Calculated properties

Compound & Space group & System & Functional & Remark & Result & observed \\
\hline
NiY2GeO6 & R-3 & - & RS-DDH & - & net spin moment 0.2 μ_B/atom & - \\
NaSrInF6 & P312 & at 5 GPa & DFT-LDA & - & calculated bandgap 5.7 eV & - \\
Ba2Zn3 & Immm & on the lattice of Ca2Zn3 & mBEEF & - & DOS within ~0.2 eV of EF 0.494 states/eV per atom & - \\
MgAg2SnTe4 & I-4 & +1.2% uniaxial strain along [100] & MACE-MPA-0 (machine-learned potential) & without LO-TO splitting & highest Γ-point phonon frequency 216 cm-1 & - \\
silver chromite & No. 63 & - & PBEsol+U & - & net spin moment 0.0 μ_B/atom & - \\
Sc2GeTe & No. 166 & - & revTPSS & - & enthalpy of formation -1.1 eV per atom & - \\
KYS2 & No. 160 & - & PET-OMAD-S (machine-learned potential) & - & volume 25 Å³/atom & KYS2 (R-3m): volume = 25.54 Å³/atom (293 K, diffraction) \\
NaAg3ZrSe4 & P-43m & - & DFT-LDA & - & volume 26 Å³/atom & - \\